DFT results

When Sr3ZnAl3Si2 (P-62m) is calculated with HSE06, the theoretical Eg is 0.0 eV. When monoclinic Cu₂NaPSeS₃ (Cm) is calculated with PET-OMAD-S (machine-learned potential), the V/N is 19 Å3/atom. When TaNb2Mo (Immm) is calculated with r2SCAN, the λ is 0.689 and the conduction-electron mean free path at 300 K is 5.831 nm. When rhombohedral ordered Sn₀.₆Si₀.₂Ge₀.₂ (R3m) is calculated with HSE06, the ΔE_mix vs. R3m Sn₃Ge₂ and R3m Sn₃Si₂ is 2.836 meV atom⁻¹. We ran AM05 on CaF2-type cobalt disilicide and found that its V/N is 12 Å3/atom. In experiments on CoSi2 (Fm-3m), the volume is 12.87 Å³/atom (diffraction). We ran vdW-DF3-opt2 on tetragonal Si₅CGe₄ (I-4m2) (under +3.6% shear between [110] and [001]) and found that its density of electronic states g(E) within roughly 0.2 eV on either side of the Fermi level is 0.052 states/eV per atom. We ran r2SCAN on monoclinic ordered TlSi₀.₂₅Ge₀.₇₅P (Cm) (using the Al₄SiGe₃P₄ cell parameters) and found that its ⟨dNN⟩ is 2.346 Å and its mean bond length between the Tl site and its 4 nearest neighbours is 2.454 Å. When orthorhombic Al₆NbTi (Cmmm) is calculated with HSE06, the density of electronic states g(E) within roughly 0.2 eV on either side of the Fermi level is 0.235 states/eV per atom. When trigonal Al₃PSb₂ (P3m1) is calculated with LAK (remark: doubtful: it includes the strain energy of another functional's geometry), the enthalpy of formation is -0.3 eV atom⁻¹. We ran HSE06 on orthorhombic TaSi₂CGe₂ (Imm2) and found that its theoretical Eg is 0.0 eV. We ran HSE06 on MnFeIn2 (Fm-3m) and found that its enthalpy of formation is 0.1 eV atom⁻¹. When CsRbTe (F-43m) is calculated with r2SCAN, the minimum optical phonon frequency ω_min at the Γ point (imaginary modes negative) is 60.57 1/cm, the orientationally averaged electronic relative permittivity εr,∞ is 3.248, the polarization-averaged long-wavelength refractive index is 1.802 and the linear birefringence (e-ray index minus o-ray index) is 0.000. When monoclinic Pb₂SrCs₂Se₄ (C2/m) (biaxially strained by -1.5% in the (001) plane) is calculated with r2SCAN, the minimum optical phonon frequency ω_min at the Γ point (imaginary modes negative) is 27.74 1/cm, the orientationally averaged electronic relative permittivity εr,∞ is 5.487 and the polarization-averaged long-wavelength refractive index is 2.342. We ran HSE06 on monoclinic Au₂Te₂S (C2/m) and found that its V/N is 30 Å3/atom. When rhombohedral zinc tin diarsenide (ZnSnAs₂) (R3m) is calculated with vdW-DF-cx, the V/N is 26 Å3/atom. When ZnSnAs2 (I-42d) is measured, the volume is 25.04 Å³/atom (diffraction). When TiNiRu5 (P4/mmm) is calculated with HSE12, the minimum optical phonon frequency ω_min at the Γ point (imaginary modes negative) is 61.26 1/cm.